Calculated properties

Within PBEsol, FrK$_2$I$_2$Br in Cm, #8 is found to have a volume per atom of 44.9 Å³/atom.
Nb$_2$Se$_5$ in C2/m, #12 was studied in r²SCAN (remark: doubtful: it relaxed to a cell whose proportions differ from the given one's by over 8%), where its volume per atom equals 33.3 Å³/atom.
Within HSE06, AuZn$_5$ in P-62m, #189 (-1% biaxial strain in the (0001) plane) is found to have a volume per atom of 14.9 Å³/atom.
Cd$_5$Sn$_3$Se$_8$ in R-3m, #166 was studied in PBEsol, where its volume per atom equals 23.8 Å³/atom.
Within PBEsol, Mo$_2$IrNi in I4/mmm, #139 is found to have a volume per atom of 13.7 Å³/atom.
Within r²SCAN, GaAlN2 in Pmmn (-3% biaxial strain in the (100) plane) is found to have a volume per atom of 8.4 Å³/atom.
chalcopyrite-type CuPN$_2$ was studied in r²SCAN, where its volume per atom equals 9.6 Å³/atom.
Within WC, NbVW$_2$ in F-43m, #216 is found to have a volume per atom of 15.6 Å³/atom.
Within r²SCAN, ZrCu$_2$ in Cmcm, #63 is found to have a volume per atom of 15.5 Å³/atom.
Within PBEsol, PdNi$_2$AgSn$_2$ in Cmmm, #65 is found to have a volume per atom of 17.5 Å³/atom.
Na$_3$H$_2$At in I4/mmm, #139 (+2% biaxial strain in the (001) plane) was studied in PET-MAD-S 1.6+D3(BJ) (machine-learned potential), where its volume per atom equals 21.1 Å³/atom.
MgTaGe in P4/nmm was studied in MS1, where its volume per atom equals 18.4 Å³/atom.
CdS in R3m, #160 was studied in PET-OMAD-S+D3(BJ) (machine-learned potential), where its volume per atom equals 24.0 Å³/atom. As measured, CdS (F-43m) has a volume of 24.81 Å³/atom (diffraction).
InMoO$_4$F in C2/m, #12 (+1.5% uniaxial strain along [001]) was studied in PET-OMat-S (machine-learned potential), where its volume per atom equals 18.2 Å³/atom.
Within r²SCAN, Cs2TlCl3 in Immm (-1.5% biaxial strain in the (001) plane) is found to have a volume per atom of 38.9 Å³/atom.
Within SevenNet-0+D3(BJ) (machine-learned potential), Bi3AsSe6 in R3m (-1% biaxial strain in the (0001) plane) is found to have a volume per atom of 26.6 Å³/atom.
Zn$_2$Pd$_3$PtSi$_4$ in C2, #5 was studied in r2SCAN+SOC, where its volume per atom equals 16.0 Å³/atom.
ordered K$_{0.5}$Na$_{0.5}$TlI$_2$ in P2/m, #10 was studied in PBEsol, where its volume per atom equals 39.6 Å³/atom.
Within r²SCAN, Ni$_2$CuAl in Pmmm, #47 is found to have a volume per atom of 11.3 Å³/atom.
Within r2SCAN+D3(BJ)+SOC, ordered Sc$_{0.375}$In$_{0.375}$Ga$_{0.25}$N in P2/m, #10 is found to have a volume per atom of 11.3 Å³/atom.
CaZr2Ru2 in I4/mmm was studied in PET-OMat-S (machine-learned potential), where its volume per atom equals 22.3 Å³/atom.
ordered K$_{0.75}$Rb$_{0.25}$F in Cmmm, #65 was studied in PBEsol, where its volume per atom equals 19.5 Å³/atom.
Mn$_2$FeSn in F-43m, #216 was studied in HSE03, where its volume per atom equals 17.0 Å³/atom.
Within r2SCAN+D3(BJ), PtGe3S4Se2Te2 in P1 is found to have a volume per atom of 22.4 Å³/atom.